{"compound": "In2SeS", "space_group": "P-6m2", "system": "+2% biaxial strain in the (0001) plane", "method": "r2SCAN+D3(BJ)", "lattice constant a [Å]": 4.025, "lattice parameter c [Å]": 16.39, "mass per unit volume [g/cm3]": 4.919, "mean NN distance [Å]": 2.602, "shortest In–neighbor distance in the first coordination shell [Å]": 2.560, "longest In–neighbour distance in the first coordination sphere [Å]": 2.798}
{"compound": "HgP2", "space_group": "R3m", "method": "optPBE-vdW", "lowest optical phonon frequency at Γ (imaginary shown as negative) [cm^-1]": 22.02}
{"compound": "ZrGeSi4N8", "space_group": "I-4", "method": "PET-OMat-S (machine-learned potential)", "formation energy from the elements [eV atom⁻¹]": -0.9}
{"compound": "MoNb11", "space_group": "Cmmm", "method": "HSE12s", "near-Fermi-level density of states (DOS, window half-width ≈ 0.4 eV) [states/eV per atom]": 1.138}
{"compound": "Sn2VTi5O2", "space_group": "Amm2", "system": "at 6 GPa", "method": "PBEsol+DMFT", "largest lasting magnetic moment of any d shell in the paramagnetic regime [μB]": 0.464, "maximum instantaneous local moment of a d shell [μB]": 1.956, "quasiparticle mass renormalization": 1.332}
{"compound": "Al3Ga4SbAs6", "space_group": "R3m", "method": "SevenNet-l3i5+D3(BJ) (machine-learned potential)", "formation energy from the elements [eV atom⁻¹]": -0.3}
{"compound": "GaMg2CuTe4", "space_group": "I-42m", "method": "MACE-MPA-0 (machine-learned potential)", "isotropic shear modulus μ (Hill approximation) [GPa]": 15.89, "VRH Young's modulus [GPa]": 42.24, "c11 [GPa]": 53.50, "c12 [GPa]": 33.63, "c13 [GPa]": 35.22, "c33 [GPa]": 55.54}
{"compound": "PbMn3Ge2", "space_group": "P6/mmm", "method": "WC", "near-Fermi-level density of states (DOS, window half-width ≈ 0.2 eV) [states/eV per atom]": 0.474, "spin polarization around the Fermi energy [%]": -22.96, "largest on-site spin moment [μB]": 1.980}
{"compound": "rocksalt zinc monosulfide", "method": "DFT-r2SCAN", "isotropic shear modulus μ (Hill approximation) [GPa]": 54.23, "VRH Young's modulus [GPa]": 137.4, "c11 [GPa]": 155.5, "c12 [GPa]": 69.91, "c44 [GPa]": 63.53, "Poisson's ratio ν_H in the Hill approximation": 0.267, "observed": "ZnS (phase not stated): Poisson's ratio = 0.29 (FLIR grade); ZnS (zinc blende, F-43m): Young's modulus = 74.5 GPa; ZnS (β, F-43m): shear modulus = 31.2 GPa"}
{"compound": "ZnGaSnBi3", "space_group": "Imm2", "method": "DFT-HSE06", "atomic volume [Å³ per atom]": 34}
{"compound": "Cr3SiP", "space_group": "Cmcm", "method": "SevenNet-0 (machine-learned potential)", "formation energy from the elements [eV atom⁻¹]": -0.3}
{"compound": "ordered YLiSe0.75S0.25Te", "space_group": "Pm", "method": "PET-MAD-S 1.6 (machine-learned potential)", "isotropic shear modulus μ (Hill approximation) [GPa]": 16.57, "VRH Young's modulus [GPa]": 44.58, "Poisson's ratio ν_H in the Hill approximation": 0.345, "polycrystalline longitudinal elastic wave velocity v_l [km s⁻¹]": 3.911, "shear sound speed (polycrystalline) [km s⁻¹]": 1.900, "Debye temperature from elastic constants [K]": 213.8}
{"compound": "Al3CuP2Te2", "space_group": "P-4m2", "method": "DFT-r2SCAN", "bulk elastic modulus [GPa]": 72}
{"compound": "Rh6MnTa", "space_group": "P4/mmm", "method": "DFT (LDA)", "near-Fermi-level density of states (DOS, window half-width ≈ 0.2 eV) [states/eV per atom]": 0.950, "spin polarization around the Fermi energy [%]": 35.09, "largest on-site spin moment [μB]": 2.843}
{"compound": "BaTiSe3 (barium titanium selenide)", "space_group": "P3m1", "method": "DFT-PBEsol", "lowest optical phonon frequency at Γ (imaginary shown as negative) [cm^-1]": 77.95}
{"compound": "AgCo4Ti3", "space_group": "R-3m", "method": "DFT-r2SCAN", "atomic volume [Å³ per atom]": 13}
{"compound": "SnP4S7", "space_group": "P-3m1", "method": "SCAN+rVV10", "near-Fermi-level density of states (DOS, window half-width ≈ 0.4 eV) [states/eV per atom]": 0.243}
{"compound": "In2Cu2MgS5", "space_group": "Cc", "method": "CAM-B3LYP", "remark": "doubtful: it includes the strain energy of another functional's geometry", "energy per atom referenced to the Cm atomic arrangement [meV atom⁻¹]": -1.665}
{"compound": "Y4AlSb5", "space_group": "I4/m", "method": "BEEF-vdW", "near-Fermi-level density of states (DOS, window half-width ≈ 0.2 eV) [states/eV per atom]": 0.345}
{"compound": "ordered Hg0.5Zn0.5S0.5Se0.5", "space_group": "R3m", "method": "DFT-PBEsol", "remark": "doubtful: the gap is so narrow that the bands may be inverted", "electron band mass [mₑ]": 0.03}
{"compound": "NiFr2H4", "space_group": "I4/mmm", "system": "at 4.5 GPa", "method": "DFT-PBEsol", "electron band mass [mₑ]": 0.40}
{"compound": "LaB4C4", "space_group": "P-6m2", "system": "+2.4% biaxial strain in the (0001) plane", "method": "DFT-PBEsol", "near-Fermi-level density of states (DOS, window half-width ≈ 0.2 eV) [states/eV per atom]": 0.446, "E_strained − E_unstrained [meV atom⁻¹]": 23.37, "mean in-plane stress σ_∥ (positive = tensile) [GPa]": 11.74}
{"compound": "BaAuSeF", "space_group": "P4/nmm", "method": "DFT-PBEsol", "atomic volume [Å³ per atom]": 21}
{"compound": "pyrite-type GeN2", "system": "-2% uniaxial strain along [111]", "method": "GW (G0W0@r2SCAN)", "computed direct band gap [eV]": 4.839, "median ħω of optical transitions [eV]": 10.40}
{"compound": "SnVS3Se", "space_group": "Ima2", "system": "-2% biaxial strain in the (001) plane", "method": "HSE03", "computed bandgap [eV]": 0.0}
{"compound": "RhNaCl6", "space_group": "R-3", "method": "DFT-r2SCAN", "remark": "doubtful: the cells may be in different spin or electronic states, so their differences needn't come from the stated change", "near-Fermi-level density of states (DOS, window half-width ≈ 0.2 eV) [states/eV per atom]": 0.959}
{"compound": "PtS (platinous sulfide)", "space_group": "P42/m", "system": "+1.5% shear strain between [100] and [001]", "method": "DFT-r2SCAN", "remark": "doubtful", "hole effective mass (harmonic mean over directions) [mₑ]": 0.700}
{"compound": "Fe2N (diiron nitride)", "space_group": "P-3m1", "method": "DFT-PBEsol", "near-Fermi-level density of states (DOS, window half-width ≈ 0.2 eV) [states/eV per atom]": 1.084, "average Fermi velocity [10⁵ m/s]": 2.523, "spin polarization around the Fermi energy [%]": -48.95, "largest on-site spin moment [μB]": 1.653, "relative total energy (P-31m phase taken as zero) [meV atom⁻¹]": 138.9, "observed": "Fe2N (Pbcn): ordered moment = 0.06 μB (for Fe, average moment per Fe)"}
{"compound": "ZnAu6Nb", "space_group": "P4/mmm", "method": "DFT-PBEsol", "lowest optical phonon frequency at Γ (imaginary shown as negative) [cm^-1]": -40.13}
{"compound": "InPbTe2", "space_group": "P4/mmm", "method": "mBEEF", "near-Fermi-level density of states (DOS, window half-width ≈ 0.2 eV) [states/eV per atom]": 0.384}
{"compound": "corundum-type diindium trioxide", "space_group": "R-3c", "system": "-1.5% uniaxial strain along [1-100]", "method": "DFT-r2SCAN", "E_strained − E_unstrained [meV atom⁻¹]": 1.930, "tension-positive uniaxial stress [GPa]": -2.980}
{"compound": "Rh2MnGa", "space_group": "P4/mmm", "method": "DFT-PBEsol", "formation energy from the elements [eV atom⁻¹]": -0.5}